Calculated properties

At the r²SCAN level, Co₂Fe₇Lu₃ [R-3m] shows a magnetization M of 1.53 μB per atom. At the r²SCAN level, Mn₃GeC [Pm-3m] shows a lowest antisite pair formation energy of 2.38 eV. According to r²SCAN, the (10-1) surface of Mn3Ge5Br16 [Cm] has an E_surf of 0.08 J/m2. At the r²SCAN level, γ-CuTi-type AgTi shows a relative area of the {001} form in the equilibrium morphology of 33.5 %. At the r²SCAN level, Sb₈Te₉ [R-3m] shows an average volume per atom of 33.8 A^3/atom. As measured, it has a volume of 31.85 Å³/atom (293 K, diffraction). At the r²SCAN level, dilute-limit Ag incorporation in GaNb₄C₂ [Cmcm] shows a dissolution energy of silver of 1.37 eV, a solution energy of Ag at the solubility limit of 1.37 eV and a ΔV per Ag atom of 4.0 Å^3. At the r2SCAN+rVV10 level, Bi₈Se₃ [R-3m] shows a ΔHf of -0.19 eV/atom. At the r2SCANh level, PbTl₄Te₃ [I4/mcm] shows a calculated direct band gap of 0.75 eV, a calculated density of 8.75 g/cm³ and an energy above the convex hull of competing phases of -14 meV per atom. When it is measured, the band gap is 0.19 eV (tetragonal, single crystal, ellipsometry / UV-vis diffuse reflectance) and the density is 9.161 g/cm³ (tetragonal, calculated from measured lattice parameters, X-ray).